Computed values

| crystal | space group | system | method | remark | result | experiment |
|---|---|---|---|---|---|---|
| (1 0 0)-oriented MnPd2Ga surface | I4/mmm, #139 | 4.0 Å thin film | r2SCAN meta-GGA | - | work function 4.29 eV | - |
| Ga7AlTe2Se6 | P3m1 | - | DD-RSH-CAM | - | calculated largest energy gap near the Fermi level 1.713 eV; calculated energy gap between occupied and unoccupied states 1.713 eV | - |
| Zr3S3Se2Te | Cm, #8 | 2D sheet, 1-layer slab | MACE-MPA-0 (machine-learned potential) | doubtful: it includes the strain energy of another functional's geometry | formation enthalpy -1.35 eV per atom | - |
| RhNi2Te6 | P-31m, #162 | - | DFT (PBEsol) | without LO-TO splitting | highest Γ-point phonon frequency 227 cm^-1 | - |
| (1 0 1)-oriented NiGe4 surface | P4/nbm, #125 | 3.8 Å thin film | vdW-DF-C09 | doubtful: it includes the strain energy of another functional's geometry | surface formation energy 0.95 J m-2 | - |
| (1 0 0)-oriented dizirconium silicide surface | I4/mmm, #139 | 3.9 Å thin film | DFT (PBEsol) | - | surface formation energy 2.00 J m-2 | - |
| LaLuRh5B4 | Fmm2 | - | PET-OMAD-S (machine-learned potential) | - | formation enthalpy -0.68 eV per atom | - |
| BaLa2SnO6 | P21/c, #14 | - | DFT (PBEsol) | - | electron effective mass 0.48 m0 | - |
| Be6NiO8 | Fm-3m | - | AK13 | - | electron effective mass 1.12 m0 | - |
| Ir2CuAl4 | R-3m, #166 | - | DFT (PBEsol) | - | DOS within ~0.4 eV of EF 0.282 states/eV per atom | - |
| NaAlF4 | Cmcm | (110) surface, 3.5 Å film | DFT (PBEsol) | - | surface formation energy 0.50 J m-2 | - |
| TaRhSi | Pnma, #62 | - | DFT (PBEsol) | - | cell volume per atom 14.3 Å³/atom | volume = 14.51 Å³/atom (diffraction) |
| La4YIn5 | P4/mmm | (110) surface, 5.4 Å film | optB88-vdW | - | work function 3.17 eV | - |
| Np2Pt2In | P4/mbm | (100) surface, 7.6 Å film | DFT (PBEsol) | - | DOS within ~0.2 eV of EF 3.021 states/eV per atom; spin polarisation near the Fermi level 78.30 %; max. atomic spin moment ms 3.981 μ_B | - |
| BaTi4S8 | R-3m, #166 | neutral oxygen at an interstitial site (O(i)), 26 atoms/cell | HSE06 hybrid DFT | - | DOS within ~0.4 eV of EF 0.343 states/eV per atom | - |
| Ag15HgAl8 | C2/m, #12 | - | rev-vdW-DF2 | - | DOS within ~0.4 eV of EF 0.257 states/eV per atom | - |
| La3Zn2Sn2 | Immm, #71 | neutral oxygen at an interstitial site (O(i)), 35 atoms/cell | N12 | - | DOS within ~0.4 eV of EF 0.896 states/eV per atom | - |
| Ta2Nb5MoAsP7 | Cm, #8 | small pair separation | r2SCAN meta-GGA | - | shortest Mo–Mo distance 3.211 angstrom | - |
| (1 1 0)-oriented Mg4Pt5Al surface | P4/mmm, #123 | 8.3 Å thin film | DFT (PBEsol) | - | DOS within ~0.2 eV of EF 0.394 states/eV per atom | - |
| (0 1 0)-oriented Ru3Co2Ni2 surface | Cm, #8 | 6.4 Å thin film | BEEF-vdW | doubtful: it includes the strain energy of another functional's geometry | surface formation energy 2.54 J m-2 | - |
| Mg4YPt2 | P42/mnm, #136 | substitutional silver impurity at the magnesium site (Ag(Mg)), 1 of 32 replaced | r2SCAN+SOC | doubtful: it includes the strain energy of another functional's geometry | substitutional energy 0.33 eV | - |
| ordered Si0.5Sn0.5 | Pm, #6 | substitutional bismuth impurity at the tin site (Bi(Sn)) (site 3 of 6), 1 of 12 replaced | r2SCAN+SOC | doubtful | substitutional energy 0.83 eV | - |
| ZrNi2Sb | P63/mmc, #194 | substitutional aluminum impurity at the nickel site (Al(Ni)), 1 of 16 replaced | BLYP | - | DOS within ~0.4 eV of EF 0.501 states/eV per atom | - |
| Al2NP | R3m, #160 | neutral aluminum-site vacancy (V(Al)) (4-fold site), 52-site supercell, all Δμ = 0 relative to the elemental phases | MACE-MPA-0+D3(BJ) (machine-learned potential) | - | formation energy E_f 1.81 eV | - |